Mg2NiAg (P4/mmm) by HSE06 => computed Eg 0.00 eV
Ag2SiSe3 (Cm) by HSEsol => computed Eg 0.50 eV
Pb4SSe2Te (P4/mmm) by HSE06 => computed Eg 0.51 eV
Hf2Pt2InSb (I-42d) by LDA => computed Eg 0.89 eV
HfZr2S2TeSe3 (Cm) by HSE12s => computed Eg 0.59 eV
TiTa2Nb6 (C2/m) by HSE06 => computed Eg 0.00 eV
CeTiGe (I4/mmm) by HSE06 => computed Eg 0.00 eV [experiment: CeTiGe (P4/nmm): band gap = 0 eV (a metal, no gap)]
LaY5C3Se3 (Cm) by HSEsol => computed Eg 0.39 eV
gallium antimonate (C2/m) by HSE06 => computed Eg 3.30 eV
CsY2TlSe4(11-20) surface (P-6m2), 4.1 Å film by PBEsol => computed Eg 2.38 eV
CaNiCN, (100) slab, about 9 Å thick (on the ordered crystal's own axes), with Sr for the outermost Ca by PBEsol => computed Eg 0.00 eV
In6Al3GaP4As6 (Pm) by HSE06 => computed Eg 1.21 eV